DFT results

When C15 HfZn2 (Fd-3m) is calculated with BEEF-vdW, the magnetic moment is 0.2 μB per atom.
Experimentally, MnB2 (P6/mmm) has a saturation moment per atom of 0.0833 μB (AlB2 type, bulk magnetic measurements). When AlB2-type MnB2 is calculated with rVV10 (remark: in its own antiferromagnetic order), the magnetic moment is 0.0 μB per atom.
When Ti3GeC2 MAX phase is calculated with BLYP, the magnetic moment is 0.0 μB per atom.
When L12 HfRh3 is calculated with LAK, the magnetic moment is 0.0 μB per atom.
When BaMn2P2 (I4/mmm) is calculated with AM05, the magnetic moment is 0.5 μB per atom.
We ran AM05 on TiAu2 (I4/mmm) and found that its magnetic moment is 0.0 μB per atom.
In experiments on MnCr2S4 (Fd-3m), the saturation moment per atom is 0.1857 μB (powder, 4.2 K, magnetisation). We ran DFT-PBEsol on spinel MnCr2S4 (Fd-3m) and found that its magnetic moment is 0.1 μB per atom.
We ran BLYP on Cu12Sb4S13 (I-43m) and found that its magnetic moment is 0.1 μB per atom.
We ran PBE+D3 on ErFeO3 (Pnma) (remark: in its own antiferromagnetic order; 4f moments left out) and found that its magnetic moment is 0.0 μB per atom.
When CsCeCdSe3 (Cmcm) is calculated with BEEF-vdW (remark: in its own antiferromagnetic order), the magnetic moment is 0.0 μB per atom.
We ran LAK on Sc2Co (I4/mcm) (remark: in its own antiferromagnetic order) and found that its magnetic moment is 0.0 μB per atom.
We ran revTPSS on CuAl2-type FeGe2 (remark: in its own antiferromagnetic order) and found that its magnetic moment is 0.0 μB per atom.
When Ta (Im-3m) is calculated with LAK, the magnetic moment is 0.0 μB per atom.
We ran HSEsol on Cu4O3 (I41/amd) (remark: in its own antiferromagnetic order) and found that its magnetic moment is 0.0 μB per atom.
We ran DFT-PBE on V6O13 (C2/m) and found that its magnetic moment is 0.2 μB per atom.
Measurements on Mn2Sb (P4/nmm) find a saturation moment per atom of 0.633 μB. When tetragonal Mn2Sb (P4/nmm) is calculated with rev-vdW-DF2, the magnetic moment is 0.5 μB per atom.
When Sc5Ga3 (P63/mcm) is calculated with optB88-vdW, the magnetic moment is 0.0 μB per atom.
When KYbSiS4 (P21) is calculated with r²SCAN+rVV10 (remark: in its own antiferromagnetic order), the magnetic moment is 0.0 μB per atom.
When delafossite PdCrO2 is calculated with PBE0 (remark: in its own antiferromagnetic order), the magnetic moment is 0.0 μB per atom.
When HoRh (Pm-3m) is calculated with rVV10 (remark: 4f moments left out), the magnetic moment is 0.0 μB per atom.
When CrPt3 (Pm-3m) is measured, the saturation moment per atom is 0.63 μB (spontaneous magnetization). We ran r²SCAN+rVV10 on Cu3Au-type CrPt3 and found that its magnetic moment is 0.7 μB per atom.
When Ni2TiAl (Fm-3m) is calculated with MS2 (remark: in its own antiferromagnetic order), the magnetic moment is 0.0 μB per atom.
We ran r²SCAN0 on B19 TiPt (Pmma) and found that its magnetic moment is 0.0 μB per atom.
We ran revPBE+D3 on LaFe4Sb12 (Im-3) and found that its magnetic moment is 0.1 μB per atom.